PBE+D3(BJ) predicts that TiVWMoS8 [Pmm2] (remark: doubtful: the average over energy may be far from the value at the Fermi level itself, and can even change the other way) has a near-Fermi-level density of states (DOS, window half-width ≈ 0.4 eV) of 0.486 states/eV per atom.
RPBE gives neutral V_{W} in WNb2CN2 [No. 156] (24 atoms per supercell) a near-Fermi-level density of states (DOS, window half-width ≈ 0.4 eV) of 0.363 states/eV per atom.
DFT (LDA) predicts that neutral V_{Ge} in a sheet of GeBiSbTe4 (28 atoms per supercell) has a computed width of the largest electronic gap close to EF of 0.306 eV and a computed ε(lowest unoccupied) − ε(highest occupied) of 0.000 eV.
DFT (LDA) gives 1T-titanium(IV) selenide a near-Fermi-level density of states (DOS, window half-width ≈ 0.2 eV) of 0.328 states/eV per atom and a mean magnitude of the group velocity on the Fermi surface of 4.251 10⁵ m/s.
Measurements on AlN (P63mc) find a volume of 10.43 Å³/atom (diffraction). DFT (PBEsol) gives rock-salt aluminium nitride a cell volume per atom of 8 A^3/atom.
MACE-MPA-0 (machine-learned potential) gives BaTiS2O [P4/mmm] a cell volume per atom of 20 A^3/atom.
vdW-DF2 gives PtHfSi [No. 62] a computed Eg of 0.0 eV.
PBE+D3(BJ) gives a 2D form of Sb2OTe2 [No. 12] (2-layer stack) an effective mass of electrons of 1.09 mₑ.
DFT (PBEsol) predicts that a neutral Pt-on-In antisite in PtIn2 [Fm-3m] (24-atom cell, In-rich) has a ΔEf of 2.2 eV.
PW91 gives the (110) rubidium auride surface [No. 221] (14.8 Å thick film) (remark: doubtful: it includes the strain energy of another functional's geometry) an E_surf of 0.1 J/m^2.
DFT (LDA) gives the (110) surface of Nb2Cr2CN [P4mm] (4.3 Å film) (remark: doubtful) a mean nearest-neighbour distance of 2.019 Å, a film thickness measured between the outermost atomic centers of 2.494 Å and a minimum interatomic distance of 1.955 Å.
r2SCAN+D3(BJ) predicts that a 2D form of MoSSe [No. 8] (2-layer stack) has an effective mass of electrons of 0.51 mₑ.
DFT (LDA) gives MgCdSeS [Cm] a ΔHf of -0.9 eV/atom.
DFT (PBEsol) gives NiCoGeSi [No. 4] a ΔHf of -0.4 eV/atom.
DFT (r2SCAN) predicts that Sn_{Al} in AlGa2AsSb2 [No. 156] (1 in every 4 substituted) has a lattice parameter along the a axis of 4.286 Å, a unit cell dimension c of 10.46 Å, a mean dopant-site bond length (CN = 4) of 2.761 Å and a change in average atomic volume of 2.428 %.
PBE+D3(BJ) predicts that Bi2Sb2Se3Te3 [Pm] (remark: doubtful: the gap is so narrow that the bands may be inverted) has a directionally averaged hole effective mass (harmonic mean) of 0.149 mₑ.